Simulation summary

TaCoAl10 [R-3] by PET-OMat-S (machine-learned potential) => volume 15.5 Å³/atom
Na2TaNbO6 [P4/mmm] by B3LYP => calculated smallest direct gap 3.613 eV
NaSnP [P63mc] by BLYP => volume 28.4 Å³/atom
InAlN2 [P3m1] by DFT (LDA) => electron effective mass 0.14 m_e
Pd4GeSi3 [Cmc21] by DFT-PBEsol => density 8.102 g/cm³, mean distance to the nearest neighbour 2.443 Å, lattice constant a 6.995 Å, lattice constant b 12.25 Å, lattice constant c 5.575 Å, mean distance from the Pd site to its 10 nearest neighbours 2.671 Å
Ga3AlO6 [Cm], +1.5% [001] uniaxial strain by GFN1-xTB (tight binding) => volume 11.2 Å³/atom
BaPbTi2O6 [P4/mmm] by DFT (LDA) => volume 12.0 Å³/atom
Ga3P2As [P3m1], -0.8% (0001) biaxial strain by HSE06@PBE => calculated band gap 1.97 eV
InGaSeTe [P-3m1], -1% biaxial strain in the (0001) plane by PBE+D3(BJ) => energy relative to the unstrained cell 1.457 meV/atom, mean in-plane stress, positive in tension -0.680 GPa
vacancy-ordered double perovskite caesium hexachloroplumbate(IV) [Fm-3m], +1.5% [111] uniaxial strain by RPBE => volume 36.6 Å³/atom [experiment: unstrained Cs2PbCl6 (Fm-3m): volume = 31.38 Å³/atom (diffraction)]
NbTaSi2 [Pmmm] by DFT (LDA) => volume 15.2 Å³/atom
NiFe [Pm-3m] by RPBE => volume 12.0 Å³/atom [experiment: NiFe (P4/mmm): volume = 11.49 Å³/atom (diffraction)]
Rb2KInF6 [Fm-3m], +3.6% (001) biaxial strain by DFT-PBEsol => volume 20.1 Å³/atom [experiment: unstrained Rb2KInF6 (Fm-3m): volume = 18.78 Å³/atom (298 K, diffraction)]
NaPS3 [C2/m] by rev-vdW-DF2 (remark: doubtful) => hole mass (harmonic mean over directions) 1.380 m_e
Si3GeSn2 [Imm2] by DFT-PBEsol => volume 24.9 Å³/atom
La2CoO4 [I4/mmm], (001) in-plane biaxial strain of +2.4%, no out-of-plane cell relaxation by DFT-PBEsol => mean distance to the nearest neighbour 2.142 Å, shortest distance from O to its first shell of neighbours 1.928 Å, longest distance from O to its first shell of neighbours 2.337 Å
Cu2AlGaO4 [P312] by DFT-PBEsol => electron effective mass 0.55 m_e
Sr2VCrO5 [Ima2] by DFT (r2SCAN) => largest spin moment on one atom 2.920 μB
copper gallium selenide [P3m1] by DFT-PBEsol => density of states within about 0.2 eV of the Fermi level 0.177 states/eV per atom, mean Fermi velocity 2.612 10⁵ m/s
Bi2Sb2Se3STe2 [R3m] by PBE+D3(BJ) => calculated band gap 0.45 eV
ScAlN2 [P3m1] by rev-vdW-DF2 => volume 12.4 Å³/atom
hafnium orthosilicate [P2] by DFT-PBE (remark: doubtful: it includes the strain energy of another functional's geometry) => formation energy -2.95 eV/atom [experiment: HfSiO4 (hafnon (zircon structure), I41/amd): formation enthalpy = -2050.6 kJ/mol (298 K, drop solution calorimetry)]
Mo2Ru2CN3 [P3m1] by DFT (LDA) => density of states within about 0.2 eV of the Fermi level 0.829 states/eV per atom
CaCu2O4 [I41/a], (001) in-plane biaxial strain of -4.5%, no out-of-plane cell relaxation by DFT (r2SCAN) (remark: doubtful) => hole mass (harmonic mean over directions) 3.423 m_e
FePd [R-3m], spins alternating (10-11) planes by DFT (r2SCAN) => magnetic moment 0.00 μB/atom [experiment: Fe0.5Pd0.5 (alloy, Fm-3m): saturation moment per atom = 1.604 μB]
Ga5AlN6 [P31m], (0001) in-plane biaxial strain of +1.5%, no out-of-plane cell relaxation by DFT-PBE => calculated smallest direct gap 1.879 eV
YAlN2 [R3m] by DFT-PBE => formation energy -1.21 eV/atom
MoReSSe3 [P3m1], at 2 GPa by PBE+D3(BJ) => change in volume -3.615 %
Na2TeCl3Br3 [R3m] by DFT-PBE => hole mass (harmonic mean over directions) 1.704 m_e
SnSiO4 [Pmmm], external pressure of 10 GPa by PBE+D3(BJ) => calculated smallest direct gap 1.751 eV
Ti3Ta2Al11 [P4mm] by PET-OMAD-S (machine-learned potential) => formation energy -0.35 eV/atom
Co3Pt2Ni3 [P-4m2], +1.6% (001) biaxial strain by LDA (VWN) => magnetic moment 0.94 μB/atom